1. triclinic SnAgRb3O5 (P-1): r²SCAN+rVV10 mean atomic volume 19.8 Å^3/atom
2. triclinic MoFe15O24 (P1): r²SCAN+U mean atomic volume 10.8 Å^3/atom
3. monoclinic Ni2K5O6 (C2/m): r²SCAN mean atomic volume 19.1 Å^3/atom
4. tetragonal SnSrTl2Te4 (I-42m): HSE06 mean atomic volume 35.5 Å^3/atom
5. Ba3NiO4 (P4/mbm): r²SCAN+U mean atomic volume 18.0 Å^3/atom
6. A15 AuNb3: PBE mean atomic volume 17.9 Å^3/atom [expt.: volume = 17.66 Å³/atom (diffraction)]
7. Cr23C6-type Fe23B6 (Fm-3m): r²SCAN mean atomic volume 10.5 Å^3/atom [expt.: volume = 10.74 Å³/atom (diffraction)]
8. triclinic K3N5O2 (P-1): r²SCAN mean atomic volume 17.1 Å^3/atom
9. orthorhombic SrCsI3 (Imma), treated as non-magnetic: r²SCAN+U mean atomic volume 51.4 Å^3/atom
10. triclinic Pb3Rb4P4S15 (P1): r²SCAN mean atomic volume 29.5 Å^3/atom
11. triclinic WFeO4 (P-1): r²SCAN+U mean atomic volume 12.6 Å^3/atom [expt.: WFeO4 (P2/c): volume = 11.66 Å³/atom (diffraction)]
12. tetragonal TaCrSiO6 (P42nm): r²SCAN+U mean atomic volume 9.8 Å^3/atom
13. orthorhombic FeMnCsS3 (C2221): HSE06 mean atomic volume 29.0 Å^3/atom
14. YRhIrSi2 (P4/nmm): PBE mean atomic volume 16.5 Å^3/atom
15. hexagonal PtPaSi (P63/mmc): r²SCAN mean atomic volume 19.8 Å^3/atom
16. orthorhombic Y2B7C (Pmc21): r²SCAN mean atomic volume 9.8 Å^3/atom
17. NaNbO2 (P63/mmc): r²SCAN mean atomic volume 11.0 Å^3/atom
18. WC-type ZrS: HSEsol mean atomic volume 17.2 Å^3/atom [expt.: ZrS (P4/nmm): volume = 19.88 Å³/atom (diffraction)]
19. tetragonal TcLaKO4 (P4/nmm): r²SCAN mean atomic volume 14.7 Å^3/atom
20. monoclinic TlFr4IBr4 (Cm): r²SCAN+rVV10 mean atomic volume 40.2 Å^3/atom
21. orthorhombic Pt3Mg4NdLi (Amm2): PBEsol mean atomic volume 18.8 Å^3/atom
22. rhombohedral Co6H (R-3): r²SCAN mean atomic volume 9.4 Å^3/atom
23. monoclinic Be2BPS6 (C2): HSEsol mean atomic volume 16.3 Å^3/atom
24. tetragonal SnAu2Tb2 (P4/mbm): PBE mean atomic volume 24.0 Å^3/atom